Computed values

rhombohedral Ti$_2$PtNiGe$_2$ [R3m, no. 160] | MACE-MPA-0 (machine-learned potential) | V/N: 16.7 Å³/atom
cubic double perovskite Sr$_2$CrReO$_6$ | PET-OMat-S (machine-learned potential) | V/N: 12.4 Å³/atom
orthorhombic TaIrS$_4$ [Pmn2$_1$, no. 31] | PET-OMat-S+D3(BJ) (machine-learned potential) | V/N: 18.6 Å³/atom
Bi2Sb2SeTe5 [Cm] | SevenNet-l3i5+D3(BJ) (machine-learned potential) | V/N: 31.5 Å³/atom
orthorhombic CsPbF$_3$ [Amm2, no. 38] | DFT (PBE) | V/N: 23.2 Å³/atom [lab value: CsPbF3 (Pm-3m): volume 22.12 Å³/atom (diffraction)]
monoclinic Ge$_2$Bi$_2$SeTe$_4$ [Cm, no. 8] | r²SCAN+rVV10 | V/N: 31.7 Å³/atom
MgGa2SnN4 [Pm] | PBE+D3 (remark: doubtful: the cell isn't fully relaxed) | V/N: 13.0 Å³/atom
hexagonal TaWN$_2$ [P$\bar{6}$m2, no. 187] | PET-OMat-S (machine-learned potential) | V/N: 10.7 Å³/atom
tetragonal zircon BiVO$_4$ | DFT (PBE) | V/N: 14.8 Å³/atom [lab value: volume 14.63 Å³/atom (diffraction)]
monoclinic In$_2$Ga$_2$As$_3$N [Pm, no. 6] | PET-MAD-S 1.6 (machine-learned potential) | V/N: 22.0 Å³/atom
InAlPAs [R3m] | PET-MAD-S 1.6 (machine-learned potential) | V/N: 24.3 Å³/atom
Al4ZrTiO10 [Amm2] | DFT (LDA) | V/N: 10.3 Å³/atom
cubic Al [Fm$\bar{3}$m, no. 225] | DFT (PBEsol) | V/N: 16.2 Å³/atom [lab value: volume 16.60 Å³/atom (diffraction)]
monoclinic Cd$_4$ZnSeS$_4$ [Cm, no. 8] | DFT (PBEsol) | V/N: 24.0 Å³/atom
thortveitite-type Cd$_2$As$_2$O$_7$ [C2/m, no. 12] | SevenNet-0 (machine-learned potential) | V/N: 14.5 Å³/atom [lab value: volume 13.55 Å³/atom (293 K, diffraction)]
δ′-Ti$_2$N [I4$_1$/amd, no. 141] | SevenNet-l3i5 (machine-learned potential) | V/N: 12.8 Å³/atom [lab value: volume 12.58 Å³/atom (diffraction)]
alpha-YAl$_3$ | DFT (PBE) | V/N: 19.7 Å³/atom
orthorhombic B$_3$As$_2$N [Cmc2$_1$, no. 36] | GFN1-xTB (tight binding) | V/N: 10.4 Å³/atom
diamond cubic Si | DFT (LDA) | V/N: 19.8 Å³/atom [lab value: volume 20.02 Å³/atom (diffraction)]
Sc3AlO6 [R3] | MACE-MPA-0 (machine-learned potential) | V/N: 11.1 Å³/atom
Al3GaP4 [Pm] | DFT (PBEsol) | V/N: 20.4 Å³/atom
monoclinic CdZnCl$_4$ [C2/m, no. 12] | PBE+D3(BJ) | V/N: 23.0 Å³/atom
orthorhombic Hg$_2$SiO$_4$ [Fddd, no. 70] | DFT (LDA) | V/N: 13.3 Å³/atom
zinc-blende CdTe | PBE+D3 | V/N: 35.3 Å³/atom [lab value: volume 34.01 Å³/atom (diffraction)]